{"compound": "LiNbO3-type LiTaO3", "system": "under biaxial strain of +3% in the (0001) plane", "method": "DD-r2SCANH", "calculated Eg [eV]": 5.81, "expt.": "unstrained LiTaO3 (R3c): band gap 4.5 eV (UV absorption edge)"}
{"compound": "GaAl4BP6", "space_group": "Cm, no. 8", "method": "HSE06", "calculated Eg [eV]": 1.82}
{"compound": "ZnAl2Se4", "space_group": "P-42m, no. 111", "method": "WC", "calculated Eg [eV]": 1.93, "expt.": "ZnAl2Se4 (I-4): band gap 3.52 eV (13 K, optical energy gap)"}
{"compound": "Cs2MgH4", "space_group": "I4/mmm, no. 139", "system": "+2.4% (100) biaxial strain, out-of-plane dimension fixed", "method": "HISS", "calculated Eg [eV]": 4.32}
{"compound": "BaPb3Ga4O10", "space_group": "P1, no. 1", "method": "HSE06", "calculated Eg [eV]": 3.52}
{"compound": "wurtzite CdS", "space_group": "P63mc", "system": "+2% uniaxial strain along [0001]", "method": "B3PW91", "calculated Eg [eV]": 2.44, "expt.": "unstrained CdS (greenockite, P63mc): band gap 2.4 eV"}
{"compound": "YScCTe", "space_group": "P-3m1", "method": "HSE06", "calculated Eg [eV]": 0.00}
{"compound": "alpha-Li3BN2", "system": "external pressure of 5 GPa", "method": "HSE06", "calculated Eg [eV]": 4.81}
{"compound": "Ru3RhSn8", "space_group": "P422, no. 89", "system": "under biaxial strain of +2% in the (100) plane", "method": "HSE06", "calculated Eg [eV]": 0.00}
{"compound": "KRhS2", "space_group": "R-3m", "method": "GW (G0W0@r2SCAN)", "calculated Eg [eV]": 0.34}
{"compound": "Cd3Zn3SeTe5", "space_group": "P3m1", "system": "at 0.5 GPa", "method": "r²SCAN", "calculated Eg [eV]": 0.77}
{"compound": "In2O3", "space_group": "Pbcn", "system": "-0.75% uniaxial strain along [010]", "method": "GW (G0W0@PBE)", "calculated Eg [eV]": 1.89, "expt.": "In2O3 (Ia-3): optical gap 3.75 eV (direct, undoped)"}